Calculated properties

DFT (r2SCAN) gives a Cd dopant on a Sc site in ScGaAlInN$_{4}$ in Pm (on 1 of 4 sublattice sites) a M$_{tot}$ per cell of 1 μ_B and a largest on-site spin moment of 0.407 μ_B.

hybrid DFT (HSE06) gives LuVO3 in Pnma a largest on-site spin moment of 1.629 μ_B. In the lab, it shows an ordered moment of 1.2 μB (single crystal, for V, single-crystal neutron diffraction and spherical neutron polarimetry).

DFT-PBEsol gives the (100) face of YCuSi$_{3}$ in P2/m (t$_{film}$ = 7.9 Å) a calculated energy gap of 0.0 eV.

SevenNet-0 (machine-learned potential) gives Cs$_{2}$Ti$_{2}$TeSe$_{3}$ in P1 a Voigt–Reuss–Hill shear modulus of 4.89 GPa, a modulus of elasticity (Hill average) of 12.94 GPa, a max. Γ phonon freq. (computed cell) of 311.5 cm-1, an energy relative to the composition-weighted average of CsTiTe$_{2}$ and CsTiSe$_{2}$ in their C2/c forms of 3.557 meV/atom, a Poisson's ratio (Hill) of 0.323 and a longitudinal wave velocity of the polycrystalline aggregate of 2.199 km s⁻¹.

r2SCAN+rVV10 gives IrCo$_{2}$Al in P4/mmm a formation energy from the elements of -0.1 eV per atom.

DFT (r2SCAN) gives neutral interstitial Ga in Ga$_{3}$AlAs$_{4}$ in P2$_{1}$ (supercell of 64 atoms) a calculated maximum bandgap in the neighbourhood of the Fermi energy of 0.228 eV and a calculated HOMO-LUMO energy gap ΔE$_{HL}$ of 0.000 eV. As measured, Ga0.75Al0.25As (alloy, F-43m) has a band gap of 1.81 eV (film, 300 K, direct, reflectivity).

r2SCAN+SOC predicts that S substituting for As in rock-salt InAs in Fm-3m (1 in 16) (remark: doubtful) has a DOS near E$_{F}$ (about ±0.4 eV) of 0.477 states/eV per atom.

hybrid DFT (HSE06) gives a Pb dopant on a Si site (site 2 of 2) in SiSe$_{2}$ in P2$_{1}$/c (on 1 of 8 sublattice sites) (remark: doubtful: it includes the strain energy of another functional's geometry) a substitutional energy of 1.4 eV.

r2SCAN+rVV10 gives CrScNa2Se4 in P2/m a largest on-site spin moment of 3.088 μ_B.

optPBE-vdW predicts that a neutral Cu interstitial defect in GaAl$_{3}$P$_{2}$As$_{2}$ in R3m (vs. pure elements, 32 atoms/cell) (remark: doubtful: it includes the strain energy of another functional's geometry) has a formation energy of 2.3 eV.

r2SCAN+SOC predicts that AgCdInSe$_{3}$ in Cm (remark: doubtful: it includes the strain energy of another functional's geometry) has a formation energy from the elements of -0.6 eV per atom.

r2SCAN+rVV10 predicts that a Sc dopant on a Hf site (site 2 of 2) in Hf$_{3}$TaRu$_{4}$ in P4/mmm (on 1 of 12 sublattice sites) has a DOS near E$_{F}$ (about ±0.4 eV) of 0.496 states/eV per atom.

DFT (r2SCAN) predicts that Rb$_{2}$Ag$_{2}$CdHgSe$_{4}$ in C222 has a θ$_{D}$^el of 142.4 K.

DFT-PBEsol gives a Sb dopant on a Mo site in wolframite-type NiMoO$_{4}$ in P2/c (on 1 of 4 sublattice sites) (remark: not the ground state) a M$_{tot}$ per cell of 7 μ_B and a largest on-site spin moment of 1.441 μ_B.

r2SCAN+D3(BJ) predicts that I substituting for Se (site 5 of 8) in Ga3AlSe4 in P3m1 (1 in 24) has a lattice constant a of 3.762 Å, a cell length c of 32.34 Å, a ⟨d⟩ from the doped site to its 3 NNs of 2.789 Å and a ΔV$_{atom}$/V$_{atom}$ of 0.680 %.

PET-MAD-S 1.6 (machine-learned potential) gives a Ge dopant on a Sb site (next to 1 Al and 3 In) in InAl$_{5}$P$_{4}$Sb$_{2}$ in P3m1 (on 1 of 6 sublattice sites) a substitutional energy of 0.2 eV.

DFT-PBEsol gives the (110) face of TaRuCoGa in F-43m (t$_{film}$ = 4.3 Å) a net magnetic moment μ of 0.0 μB/atom.

DFT (r2SCAN) predicts that a neutral Fe-on-Cu antisite defect in Sr$_{3}$Cu$_{2}$Fe$_{2}$As$_{4}$ in P-3m1 (supercell of 33 atoms) has an average outward breathing displacement of the defect's nearest neighbours of -0.001 Å and a displacement d$_{max}$ of the most displaced host atom of 0.075 Å.

DFT-PBEsol predicts that a neutral Al vacancy defect (next to 4 Al, 2 Ru and 8 Ti) in Ti$_{4}$TaRu$_{3}$Al$_{2}$ in P4mm (vs. pure elements, 40 atoms/cell) has a formation energy of 1.9 eV.

DFT-PBEsol predicts that the (100) face of Cd$_{5}$S$_{2}$Se$_{3}$ in I-4m2 (t$_{film}$ = 4.2 Å) has a specific surface energy of 0.3 J/m^2.

DFT-PBEsol predicts that Mg6Sc6ZrTi2 in Fmmm has a cell volume per atom of 22 A^3/atom.

DFT (r2SCAN) gives Ti$_{4}$NbCN$_{4}$ in R3m a lattice constant a of 3.025 Å and a cell length c of 37.32 Å.

DFT-PBEsol predicts that the (010) surface of Ti4TaRu in C2/m (11.1 Å film) has a specific surface energy of 2.2 J/m^2.

hybrid DFT (HSE06) gives ZrSiO$_{4}$ in I4$_{1}$/amd a formation energy from the elements of -3.3 eV per atom. In the lab, ZrSiO4 (I41/amd) shows a formation enthalpy of -2033.4 kJ/mol (zircon, 298 K).

DFT (LDA) gives the (001) face of Sc$_{3}$GeTe$_{2}$ in Fddd (t$_{film}$ = 18.0 Å) (remark: doubtful: it includes the strain energy of another functional's geometry) a specific surface energy of 1.5 J/m^2.

DFT (LDA) gives Ta$_{3}$Ir in Pm-3n a DOS near E$_{F}$ (about ±0.4 eV) of 0.576 states/eV per atom.

DFT (r2SCAN) gives BaSrZn$_{2}$O$_{4}$ in Amm2 (remark: doubtful: the cell and its end members may not have kept one structure) an energy relative to the composition-weighted average of BaZnO$_{2}$ and SrZnO$_{2}$ in their Cmcm forms of 10.13 meV/atom.

MS-PBEl gives a neutral In vacancy defect in Zr$_{8}$In$_{2}$C$_{3}$N$_{3}$ in P-3m1 (supercell of 48 atoms) a DOS near E$_{F}$ (about ±0.4 eV) of 0.336 states/eV per atom.

hybrid DFT (HSE06) predicts that Hf$_{2}$WAl$_{2}$Ga in C2/m has a calculated energy gap of 0.0 eV.

DFT (r2SCAN) predicts that orthorhombic LaYO$_{3}$ in Pnma (remark: doubtful) has an average electron effective mass of 2.27 m_0.

DFT (r2SCAN) predicts that Al substituting for Mg in Mg2In9Sn in P4/mmm (1 in 4) has a substitutional energy of 0.8 eV.

HSE06+D3(BJ) gives In$_{4}$S$_{3}$Se$_{3}$ in Pm (remark: doubtful: it includes the strain energy of another functional's geometry) a formation energy from the elements of -0.7 eV per atom.